[rigid-ion Morse (force field)] rhombohedral Fe2O3 (diiron trioxide) in No. 167, +2% strain applied along the [11-20] axis: cell volume per atom = 10 Å³ per atom [experiment: unstrained Fe2O3 (R-3c): volume = 10.09 Å³/atom (diffraction)]
[DFT-PBEsol] rutile GeO2 in P42/mnm, at 15 GPa: cell volume per atom = 9 Å³ per atom [experiment: GeO2 (P42/mnm) at ambient pressure: volume = 9.20 Å³/atom (diffraction)]
[DFT-PBE] hexagonal YScO3 (yttrium orthoscandate) in No. 194: cell volume per atom = 14 Å³ per atom
[vdW-DF-C09] K2AgF4 in I4/mmm, +0.75% biaxial strain in the (110) plane: cell volume per atom = 17 Å³ per atom [experiment: unstrained K2AgF4 (Cmce): volume = 17.95 Å³/atom (200 K, diffraction)]
[MACE-MPA-0 (machine-learned potential)] tetragonal Pb2CuZnO4 in No. 123: cell volume per atom = 16 Å³ per atom
[DFT (LDA)] orthorhombic Au3TaS2Te2 in No. 35: cell volume per atom = 26 Å³ per atom
[MACE-MPA-0 (machine-learned potential)] monoclinic Ga2AlN3 in No. 8: cell volume per atom = 11 Å³ per atom
[DFT-PBEsol] α-cristobalite SiO2 in P43212: cell volume per atom = 15 Å³ per atom [experiment: volume = 14.27 Å³/atom (diffraction)]